Simulation summary

- cubic zinc oxide (space group F-43m): B3LYP theoretical bandgap energy 2.7 eV; vs lab value: band gap = 3.27 eV (zinc blende)
- orthorhombic Ga2B3P5 (space group Imm2), ε_[001] = -2.4%, uniaxial: DFT-PBEsol theoretical bandgap energy 0.4 eV
- ScInGa2O6 (space group Cm): WC theoretical bandgap energy 1.8 eV
- hexagonal Zr6MnTe2 (space group P-62m): DFT-PBEsol theoretical bandgap energy 0.0 eV
- orthorhombic HfWO5 (space group Pmn21): HSE06@PBE theoretical bandgap energy 2.5 eV
- rhombohedral ordered Sn0.2Ge0.1Si0.7 (space group R3m), under biaxial strain of -1.5% in the (0001) plane: DFT-r2SCAN theoretical bandgap energy 0.0 eV
- monoclinic Ba4ZrSnO8 (space group C2/m): HSE06@PBE theoretical bandgap energy 5.1 eV
- monoclinic niobium pentoxide (space group P2/m): LDA (VWN) theoretical bandgap energy 1.6 eV; vs lab value: band gap = 3.1 eV (monoclinic, powder, diffuse reflectance spectroscopy)
- tetragonal ordered PbHf0.5Ti0.5O3 (space group P4mm), ε_[001] = +1%, uniaxial: DFT-PBEsol theoretical bandgap energy 2.4 eV
- rhombohedral Mg2AuCu3 (space group R-3m), under biaxial strain of +0.75% in the (0001) plane: DFT-PBE theoretical bandgap energy 0.0 eV
- tetragonal Au2ZnSiS4 (space group I-42m), pressurized to 2 GPa: HSE06@PBE theoretical bandgap energy 1.4 eV
- TaWSi2 (space group Pmmm), at 3 GPa: DFT-r2SCAN theoretical bandgap energy 0.0 eV
- orthorhombic MoAg (space group Cmmm), under biaxial strain of +2% in the (100) plane: DFT-PBEsol theoretical bandgap energy 0.0 eV
- tetragonal WVO4 (space group I-4m2), constrained to the TiVO4 lattice: LAK theoretical bandgap energy 0.0 eV
- monoclinic Co3Ni4Ag (space group P2/m), constrained to the Co3Ni4Cu lattice: optB88-vdW theoretical bandgap energy 0.0 eV
- cubic ordered Ba0.5Sr0.5TiO3 (space group Fm-3m), under biaxial strain of +1.5% in the (001) plane: DFT-HSE06 theoretical bandgap energy 3.1 eV; vs lab value: Ba0.5Sr0.5TiO3 (alloy, Pm-3m): optical gap = 3.05 eV (film, spin-coated at 5500 rpm on Si(100), annealed 850 C, reflectance Tauc plot)
- SnGe2 (space group I4/mmm): DFT (LDA) theoretical bandgap energy 0.0 eV
- Y3AlO6 (space group R3): DFT (LDA) theoretical bandgap energy 4.5 eV
- SnSiGe2 (space group P3m1): B3PW91 (remark: doubtful: the step to a band edge, which was taken from another method's bands, may not hold here) theoretical bandgap energy 0.0 eV
- tetragonal KLaSn2O6 (space group P4/mmm): DFT-PBEsol theoretical bandgap energy 1.5 eV
- hexagonal tin dioxide (space group P6222): RPBE theoretical bandgap energy 1.6 eV; vs lab value: SnO2 (rutile, P42/mnm): band gap = 3.8 eV (powder, UV-vis-NIR diffuse reflectance)
- trigonal Cd2AsBr (space group P3m1), constrained to the Cd2AsCl lattice: AM05 theoretical bandgap energy 0.0 eV
- monoclinic PdZnP4 (space group Pc), ε_[001] = -3%, uniaxial: HSE06@PBE theoretical bandgap energy 0.8 eV
- hexagonal PbBi5 (space group P-62m): DFT-PBEsol theoretical bandgap energy 0.0 eV